Computed values

At the DFT (PBEsol) level, Co2NiCu2 in R3m shows a V/N of 11 Å3/atom.
At the DFT (PBEsol) level, Cu2AsCl in P3m1 (-1% biaxial strain in the (0001) plane) shows a V/N of 16 Å3/atom.
According to rev-vdW-DF2, TaMoCN in Cm has a V/N of 11 Å3/atom.
At the DFT (PBE) level, ordered PbZr0.5Ti0.5O3 in Pmm2 shows a V/N of 14 Å3/atom.
According to MACE-MPA-0 (machine-learned potential), Ba2SrTi3O9 in P3m1 (+0.75% biaxial strain in the (001) plane) (remark: doubtful: the cells may differ in a second way, such as a distortion that only some of them made, so their differences needn't come from the stated change) has a V/N of 13 Å3/atom.
At the PET-MAD-S 1.6 (machine-learned potential) level, PbZnSe2 in R3m (at 3 GPa) shows a V/N of 28 Å3/atom.
At the DFT-LDA level, B2 ruthenium monoaluminide shows a V/N of 13 Å3/atom. When it is measured, the volume is 13.39 Å³/atom (diffraction).
At the TPSS level, MgHgS2 in P-4m2 shows a V/N of 25 Å3/atom.